First-principles data

PBE0 predicts that rhombohedral AlAsO3 [R-3, #148] has a computed least direct gap of 6.90 eV, a density of 3.43 g/cm³ and an energy above competing phases of -6 meV/atom.

HSE06 hybrid DFT predicts that inverse spinel NiFe2O4 [Imma, #74] has a computed least direct gap of 3.02 eV.

HSE06 hybrid DFT predicts that monoclinic LiGe2Te3 [C2/m, #12] has a computed least direct gap of 1.36 eV.

HSE06 hybrid DFT predicts that tetragonal ordered MgSn0.5Ge0.5As2 [I-4, #82] has a computed least direct gap of 1.44 eV.

In the lab, Ga0.75Al0.25N (alloy, P63mc) shows a band gap of 3.95 eV (film, 106 nm, 300 K, spectroscopic ellipsometry). HSE06 hybrid DFT predicts that trigonal ordered Ga0.75Al0.25N [P3m1, #156] has a computed least direct gap of 3.64 eV.

r2SCAN+U gives monoclinic LiFeSi2O6 [C2/c, #15] a computed least direct gap of 2.94 eV.

HSE06 hybrid DFT predicts that tetragonal ordered Mg0.25Hg0.25Zn0.5Se [I-42m, #121] has a computed least direct gap of 1.98 eV.

Experimentally, BaO2 (I4/mmm) has a density of 5.43 g/cm³ (tetragonal). r2SCAN0 predicts that tetragonal BaO2 has a computed least direct gap of 4.74 eV, a density of 5.73 g/cm³ and an energy above competing phases of -230 meV/atom.

HSE06 hybrid DFT gives monoclinic HgAu2SiTeSe3 [Cm, #8] a computed least direct gap of 0.63 eV.

Experiment gives BiNbO4 (P-1) an optical gap of 3.36 eV (at an unstated temperature, by diffuse reflectance, on a polycrystal) and a band gap of 3.36 eV (powder, diffuse reflectance). Experiment gives BiNbO4 (phase not stated) a density of 7.297 g/cm³ (from XRD lattice parameters). HSE06 hybrid DFT predicts that triclinic BiNbO4 has a computed least direct gap of 3.97 eV, a computed band gap with spin-orbit coupling of 3.79 eV, a density of 7.34 g/cm³ and an energy above competing phases of 10 meV/atom.

r2SCANh predicts that tetragonal DyAgSe2 [I4_1md, #109] (remark: 4f levels left out) has a computed least direct gap of 2.66 eV and a computed band gap with spin-orbit coupling of 1.55 eV.

HSE06+D3 predicts that ZnCN2 [I-42d] has a computed least direct gap of 5.31 eV, a density of 3.36 g/cm³ and an energy above competing phases of -60 meV/atom.

HSE06 hybrid DFT gives orthorhombic BiMoO4 [Pnna, #52] a computed least direct gap of 0.58 eV.

HSE06 hybrid DFT gives monoclinic CaGd4O7 [C2/m, #12] a computed least direct gap of 5.04 eV.

HSE06 hybrid DFT predicts that LuMgCrS4 [Imma] has a computed least direct gap of 2.59 eV and a computed band gap with spin-orbit coupling of 2.40 eV.

HSE06 hybrid DFT gives tetragonal ordered Mg0.2Cd0.8S [I-4, #82] a computed least direct gap of 2.59 eV.